CoCuAuNi2 intermetallic [Pmn21, orthorhombic], 2 + 2 superlattice by HSE06 => N(E) within ~0.4 eV of EF 0.301 states/eV per atom, spin polarisation near the Fermi level -22.52 %, largest single-site spin moment (m_max) 2.115 μ_B
HfFeIr2Co2AlGa [Pm, monoclinic], 2 + 2 superlattice by PBEsol => average volume per atom 13.5 Å3/atom
fluorite calcium fluoride by AFQMC => average volume per atom 13.5 Å3/atom [measured: volume = 13.59 Å³/atom (298 K, diffraction)]
MgZrCo4 [F-43m] by EAM (force field) => G_VRH 59.59 GPa, polycrystalline Young's modulus (Hill) 158.8 GPa, second-order elastic constant C11 220.6 GPa, second-order elastic constant C12 126.5 GPa, second-order elastic constant C44 69.75 GPa, νH 0.332
niobium gallium carbide [R3m, rhombohedral] by PBEsol => N(E) within ~0.4 eV of EF 0.358 states/eV per atom
MnIr2Co intermetallic [P4/mmm, tetragonal] by PBEsol => longitudinal sound velocity vl (polycrystalline) 5.786 km s⁻¹, transverse elastic wave velocity in the polycrystal 3.404 km s⁻¹, Debye temperature derived from elastic moduli 484.9 K
MoTeSeF [P2/m, monoclinic], 1 + 1 superlattice by PBEsol (remark: doubtful: the cells may differ in a second way, such as a distortion that only some of them made, so their differences needn't come from the stated change) => N(E) within ~0.4 eV of EF 0.425 states/eV per atom
VPt intermetallic [P4/mmm, tetragonal] by PBEsol => lattice parameter a 2.673 angstrom, lattice constant c 3.874 angstrom, ρ 14.76 g cm⁻³, average nearest-neighbor distance 2.673 angstrom, mean V–neighbor distance (12 nearest neighbors) 2.695 angstrom [measured: a = 2.694, c = 3.88 Å (diffraction)]